DFT results

Compound & Space group & Case & Functional & Remark & Result & experiment \\
\hline
cubic perovskite BaZrO3 & - & - & vdW-DF-cx & doubtful & harmonic mean of the directional hole effective masses 1.186 mₑ & - \\
η-AuSn4 & Ccce, orthorhombic & - & DFT-r2SCAN & - & electronic density of states near the Fermi level (within about 0.2 eV) 0.394 states/eV per atom & - \\
alpha-BeBr2 & - & - & PBE+D3 & - & theoretical minimum vertical band gap 5.505 eV & - \\
NbWIr6 & P-6m2, hexagonal & uniaxial [0001] strain of +1% & optB86b-vdW & - & theoretical energy gap 0.0 eV & - \\
Ba2ZrPbO6 & P4/mmm, tetragonal & - & DFT-PBEsol & - & formation enthalpy -2.6 eV per atom & - \\
cubic NbN & - & pressure: 4.5 GPa & DFT-PBE & - & electronic density of states near the Fermi level (within about 0.2 eV) 0.513 states/eV per atom & - \\
Ga2AlN2P & P3m1, trigonal & - & WC & - & electronic density of states near the Fermi level (within about 0.4 eV) 0.064 states/eV per atom & - \\
Hg & C2/m, monoclinic & - & MACE-MPA-0 (machine-learned potential) & - & V/N 30 A^3/atom & Hg (P21/c): volume = 45.13 Å³/atom (diffraction) \\
WRu4Ir & Amm2, orthorhombic & uniaxial [100] strain of -2.4% & revTPSS & - & electronic density of states near the Fermi level (within about 0.2 eV) 0.801 states/eV per atom; strain energy E_s 14.64 meV per atom; tension-positive uniaxial stress -14.26 GPa & - \\
Pt2Mo-type VNi2 & Immm & -1% uniaxial strain along [100] & MEAM (force field) & doubtful: it relaxed to a cell whose proportions differ from the given one's by over 8% & strain energy E_s 0.692 meV per atom; tension-positive uniaxial stress -1.902 GPa & - \\
ZrHfSiO6 & P2 & at 0.5 GPa & DFT-PBEsol & - & V/N 21 A^3/atom & - \\
hexagonal La2O3 & - & -1.5% biaxial strain parallel to (0001) & DFT-PBEsol & - & lattice strain perpendicular to the (0001) planes 1.930 % & - \\
Ba2ZrTiO6 & Pmm2 & - & rigid-ion Morse (force field) & doubtful & V/N 14 A^3/atom & - \\
FeNiB2 & Pmc2_1, orthorhombic & +1.5% biaxial strain parallel to (001) & PET-MAD-S 1.6 (machine-learned potential) & - & V/N 8 A^3/atom & - \\
MgHgBe3S5 & R3m, rhombohedral & - & PET-OMat-S (machine-learned potential) & - & shear modulus (VRH average) 35.62 GPa; Young's modulus (Voigt–Reuss–Hill average) 91.07 GPa; Poisson's ratio (Voigt–Reuss–Hill average) 0.279; longitudinal sound speed in the polycrystalline material 5.564 km/s; shear sound speed (polycrystalline) 3.083 km/s; Debye temperature from elastic constants 388.2 K & - \\
ScInN2 & P4/mmm & - & DFT-PBEsol & - & electron band mass 0.12 mₑ & - \\
Li2CdSiTe4 & I-4, tetragonal & +4.5% [100]/[001] shear strain & DFT-HSE06 & - & theoretical energy gap 2.3 eV & - \\
Sc2InGaO6 & R3, rhombohedral & uniaxial [11-20] strain of -1.2% & DFT-PBEsol & - & electron band mass 0.38 mₑ & - \\
ZrTa2WC4 & Cmmm & - & DFT-PBE & - & a-axis length 6.359 Å; length of lattice vector b 8.989 Å; c-axis lattice parameter 3.181 Å; ρ 12.51 g/cm3; average nearest-neighbor distance ⟨d_NN⟩ 2.225 Å; min. C–1NN distance 2.203 Å & - \\
LaScAl2O6 & Fm-3m & - & DFT-PBE & - & theoretical energy gap 1.8 eV & - \\
NaF & P63/mmc & - & PET-MAD-S 1.6 (machine-learned potential) & - & V/N 15 A^3/atom & NaF (Fm-3m): volume = 12.49 Å³/atom (341 K, diffraction) \\
Fe3Co2Pt & Cmmm, orthorhombic & - & DFT-PBE & - & formation enthalpy -0.1 eV per atom & - \\
Fe8Co5Ni3 & P2/m, monoclinic & -0.8% biaxial strain parallel to (001) & DFT-PBE & - & theoretical energy gap 0.0 eV & - \\
EuSe & Fm-3m, cubic & fixed EuS cell & DFT-PBEsol & - & mean Fermi velocity ⟨v_F⟩ 1.867 10⁵ m/s; maximum atom-resolved spin moment 6.514 Bohr magnetons & unstrained EuSe (NaCl type, Fm-3m): ordered moment = 6.96 μB (for Eu, extrapolated to 0 K) \\
NaLiO2 & P3m1, trigonal & - & SevenNet-l3i5 (machine-learned potential) & - & V/N 11 A^3/atom & - \\
Al2AsP & P3m1, trigonal & - & DFT-PBE & - & static dielectric constant 11 & - \\
Zr2N2O & P1, triclinic & uniaxial [001] strain of -4.5% & DFT-PBEsol & - & theoretical minimum vertical band gap 1.719 eV & - \\
W7Mo & P-4m2 & +2% uniaxial strain along [110] & EAM (force field) & - & strain energy E_s 6.615 meV per atom; tension-positive uniaxial stress 6.444 GPa & - \\
MnRuAs & P-62m, hexagonal & - & DFT-PBE & - & electronic density of states near the Fermi level (within about 0.2 eV) 0.492 states/eV per atom; degree of spin polarisation around E_F -31.64 %; maximum atom-resolved spin moment 3.531 Bohr magnetons & - \\
GeHfO4 & P-421m & - & DFT-PBEsol & - & incompressibility 223 GPa & GeHfO4 (I41/a): bulk modulus = 242 GPa \\
Hf2ZrTiO8 & P2/m & +1% uniaxial strain along [001] & WC & - & harmonic mean of the directional hole effective masses 1.939 mₑ & - \\
Zr3Mo3Bi2 & R32, rhombohedral & -3% biaxial strain parallel to (0001), zero out-of-plane strain & r2SCAN+SOC & doubtful & electronic density of states near the Fermi level (within about 0.2 eV) 0.480 states/eV per atom & - \\